Calculated properties

Calculations on MgV2F12 (R-3, rhombohedral) with r2SCAN+U+rVV10 yield a bulk modulus K of 24 GPa.

With DFT-r2SCAN, we obtain for FeB (Cmcm, orthorhombic) a bulk modulus K of 256 GPa. In experiments on FeB (Pnma), the bulk modulus is 248 GPa (powder, X-ray diffraction in a diamond anvil cell to 24 GPa).

With DFT-r2SCAN, we obtain for Pd3Tl (Pmm2) a bulk modulus K of 144 GPa.

With DFT-r2SCAN, we obtain for ScCuSn (P63mc, hexagonal) a bulk modulus K of 93 GPa.

Calculations on Sc2Nb2AlC2Cl (P63/mmc) with DFT-PBEsol yield a bulk modulus K of 139 GPa.

Calculations on (H2S)2(As4S4) (P-1, triclinic) with r2SCAN+rVV10 yield a bulk modulus K of 10 GPa.

With DFT-r2SCAN, we obtain for UTaC2 (Pnma, orthorhombic) a bulk modulus K of 227 GPa.

Calculations on InAl4Sb4As (R3m, rhombohedral) with r2SCAN+rVV10 yield a bulk modulus K of 58 GPa.

With r2SCAN+U, we obtain for Ca2Fe2O5 (Cmc21, orthorhombic) a bulk modulus K of 145 GPa.

With DFT-r2SCAN, we obtain for Ti3Ru6AlSi2 (C2/m, monoclinic) a bulk modulus K of 252 GPa.

Calculations on HfZrO4 (Cmmm) with DFT-r2SCAN yield a bulk modulus K of 220 GPa.

Calculations on GdMnHf16(CN2)9N18 (P3, trigonal) with DFT-r2SCAN yield a bulk modulus K of 171 GPa.